crystal  space group  system  functional  remark  result  experimental value
PtNiGe2  Pmc21  -2.4% uniaxial strain along [010]  PET-OMat-S (machine-learned potential)  -  average volume per atom 15 Å^3/atom  -
tetragonal diplatinum silicide  -  ε_biax = +2.4% in the (110) plane, all other strains zero  PET-MAD-S 1.6 (machine-learned potential)  doubtful  lowest optical phonon frequency at Γ (imaginary shown as negative) 129.6 cm^-1  -
KInSe2  P-4m2, No. 115  -  SevenNet-l3i5 (machine-learned potential)  doubtful: the cell is unstable against strain in DFT  compression modulus 23 GPa  -
Ti6GaBSb  P-6, No. 174  at p = 8 GPa  PBE  -  average volume per atom 15 Å^3/atom  -
AlSb  Pmmn  -1.6% biaxial strain in the (100) plane  PBE  -  average volume per atom 23 Å^3/atom  unstrained AlSb (F-43m): volume = 28.86 Å³/atom (diffraction)
B2 YZn  -  -  PBE  -  average volume per atom 23 Å^3/atom  volume = 22.56 Å³/atom (diffraction)
SnSi2Ge3  Cm, No. 8  -  PBEsol  -  unit-cell parameter a 17.67 Å; unit cell dimension b 4.044 Å; c-axis lattice parameter 8.110 Å; mass per unit volume 4.627 g/cm3; mean nearest-neighbor separation 2.431 Å; conventional unit-cell parameter β 103.4 deg  -
ordered BiTe0.25Se0.75  R-3m, No. 166  -  PBEsol  -  N(E) within ~0.2 eV of EF 0.534 states/eV per atom  -
alpha-beryllium dichloride  -  -  PET-OMAD-S+D3(BJ) (machine-learned potential)  without LO-TO splitting  highest-frequency Γ mode without LO–TO splitting 701 cm^-1  -
hcp Ag  P63/mmc  +1.5% biaxial strain in the (11-20) plane  rVV10  doubtful  energy relative to the unstrained structure 3.605 meV atom⁻¹  -
ZrSiO4  P21/m  -  SevenNet-l3i5 (machine-learned potential)  -  ΔHf -2.9 eV atom⁻¹  ZrSiO4 (zircon, I41/amd): formation enthalpy = -2033.4 kJ/mol
In2ScAlN4  I-42m  -  PBE  -  conduction-band effective mass 0.23 m_e  -
aluminum(III) oxide  R3m, No. 160  -  PBE+D3(BJ)  -  computed band gap 4.2 eV  Al2O3 (phase not stated): band gap = 8.7 eV (approximate value)
Hg2ZnTe3  C2, No. 5  -0.5% uniaxial deformation along [001]  PET-OMat-S (machine-learned potential)  -  average volume per atom 32 Å^3/atom  -
HfGe2NbO8  C222, No. 21  -1.2% uniaxial deformation along [010]  PBE  -  N(E) within ~0.4 eV of EF 0.245 states/eV per atom; energy relative to the unstrained structure 0.746 meV atom⁻¹; axial stress under uniaxial loading (tensile positive) -1.313 GPa  -
CrTiN2  P4/mmm  -3% uniaxial strain along [001]  r²SCAN  -  net magnetization 0.6 μB per atom  -
ordered AlP0.5Sb0.5  P-4m2, No. 115  +1.2% uniaxial deformation along [100]  PBE+D3  -  energy relative to the unstrained structure 1.041 meV atom⁻¹; axial stress under uniaxial loading (tensile positive) 1.142 GPa  -
AuBiP2O7  C2  -  PBEsol  -  average volume per atom 14 Å^3/atom  -
germanium(IV) oxide  Fddd, No. 70  -  HSE06@PBE  -  computed smallest valence-to-conduction band gap at the same k-point 4.910 eV  GeO2 (rutile, P42/mnm): band gap = 4.68 eV (10 K, optical absorption)
Na3Cr3GeO8  P2/m, No. 10  -2% uniaxial deformation along [010]  PBEsol  -  net magnetization 0.2 μB per atom  -
BaSrHfTaO6  F-43m, No. 216  -  PBEsol  -  N(E) within ~0.2 eV of EF 0.202 states/eV per atom  -
VWS3Se  P3m1  -  PBE+D3(BJ)  -  N(E) within ~0.2 eV of EF 0.252 states/eV per atom; spin polarization around the Fermi energy -28.69 %; maximum local spin moment 0.646 μB  -
epsilon-Ag3Sn  Pmmn  +1.6% biaxial strain in the (010) plane  PBEsol  -  N(E) within ~0.2 eV of EF 0.285 states/eV per atom  -
TiAl  Cmcm  -  PET-OMat-S (machine-learned potential)  -  average volume per atom 17 Å^3/atom  -